DFT results

We ran revPBE on MoNiP₂ in P3̄m1, No. 164 and found that its density of states N(E) averaged over approximately E_F ± 0.2 eV is 0.268 states/eV per atom. We ran revPBE+D3(BJ) on KNaZn₂F₆ in Fm3̄m, No. 225 and found that its computed electronic band gap is 3.69 eV. We ran LDA on Ti2CuAl in P4/mmm (+1.8% shear strain between [001] and [110]) and found that its density of states N(E) averaged over approximately E_F ± 0.2 eV is 1.006 states/eV per atom. When LiCoGa₂ in Fm3̄m, No. 225 is calculated with PBEsol, the ΔE_f is -0.31 eV per atom. When In₂GaAlS₆ in R3, No. 146 is calculated with PBE (remark: doubtful: it includes the strain energy of another functional's geometry), the ΔE_f is -0.64 eV per atom. We ran PBE on TiSnS₄ in P3m1, No. 156 and found that its CBM effective mass is 0.87 m_0. When Cs2LiAlI6 in P4/mmm is calculated with PET-OMAD-S (machine-learned potential), the ΔE_f is -1.20 eV per atom. We ran EAM (force field) on TaMo2 in P-3m1 and found that its isotropic shear modulus μ (Hill approximation) is 103.3 GPa, its Young's modulus E in the Hill approximation is 271.8 GPa, its second-order elastic constant C11 is 384.2 GPa, its second-order elastic constant C12 is 174.5 GPa, its second-order elastic constant C13 is 173.7 GPa and its second-order elastic constant C33 is 394.3 GPa. When ZnSe (under biaxial strain of +1.2% in the (001) plane) is calculated with Stillinger-Weber (force field), the volume per atom is 23.0 Å3/atom. In experiments on unstrained ZnSe (F-43m), the volume is 22.76 Å³/atom (diffraction). When YMnNbO₆ in P312, No. 149 is calculated with PBE+U, the ΔE_f is -2.94 eV per atom. When a two-dimensional (2D) nanosheet of PbO (biaxial in-plane strain ε = +1%) is calculated with PBEsol, the computed electronic band gap is 2.49 eV. When a sheet of MgCdCl4 (+1% uniaxial strain in its plane, at right angles to a shortest lattice vector) is calculated with PET-MAD-S 1.6+D3(BJ) (machine-learned potential), the strain energy is 0.417 meV/atom and the 2D uniaxial stress σ (positive in tension) is 0.327 N/m. We ran PET-MAD-S 1.6 (machine-learned potential) on Pb₂SSe in P3m1, No. 156 and found that its minimum optical phonon frequency ω_min at the Γ point (imaginary modes negative) is 39.38 cm^-1. When Ga₂Al₃P₃As₂ in R3m, No. 160 (under biaxial strain of +1.5% in the (0001) plane) is calculated with GFN1-xTB (tight binding), the volume per atom is 22.6 Å3/atom. We ran MACE-MPA-0 (machine-learned potential) on wurtzite GaAs in P6₃mc, No. 186 (under biaxial strain of -2% in the (101̄0) plane) and found that its strain energy is 7.986 meV/atom and its average in-plane normal stress (+ tensile, − compressive) is -2.767 GPa. When SiSn in R3m, No. 160 is calculated with SevenNet-0 (machine-learned potential), the volume per atom is 27.7 Å3/atom. We ran PBE on FeCo₉ in Amm2, No. 38 (uniaxial [010] strain of -2%) and found that its density of states N(E) averaged over approximately E_F ± 0.2 eV is 0.935 states/eV per atom, its spin polarization P close to the Fermi level is -65.25 %, its max. atomic spin moment m_s is 2.493 μ_B, its strain energy is 3.614 meV/atom and its uniaxial stress (tension positive) is -5.463 GPa. We ran PBEsol0 on ScYAl₂O₆ in P3̄m1, No. 164 (under biaxial strain of -3% in the (0001) plane) and found that its computed min. direct gap is 6.661 eV. We ran r2SCAN on CsCl-type TiAu (remark: doubtful: it includes the strain energy of another functional's geometry) and found that its ΔE_f is -0.32 eV per atom. We ran EAM (force field) on CoAgAl in P3m1, No. 156 and found that its second-order elastic constant C44 is 41.14 GPa, its Poisson's ratio (Hill) is 0.343, its longitudinal acoustic velocity (polycrystalline average) is 5.209 km s⁻¹, its aggregate shear-wave velocity V_S is 2.544 km s⁻¹ and its θ_D from the mean sound velocity is 345.5 K. We ran PBE on HfZrVRe₃ in P6₃mc, No. 186 and found that its volume per atom is 17.2 Å3/atom. When Ca3MnReSe7 in I4mm is calculated with PBEsol, the volume per atom is 24.1 Å3/atom. When α-GeTe in R3m, No. 160 (-1.5% (112̄0) biaxial strain, out-of-plane dimension fixed) is calculated with PBEsol (remark: without LO-TO splitting), the highest-frequency Γ mode without LO–TO splitting is 117 cm^-1. In experiments on unstrained GeTe (rhombohedral, R3m), the highest zone-centre phonon is 122 cm⁻¹ (A1 mode, Raman). When SnSi4C5 in R3m is calculated with PBEsol, the m_h* (harmonic average over directions) is 0.595 m_0.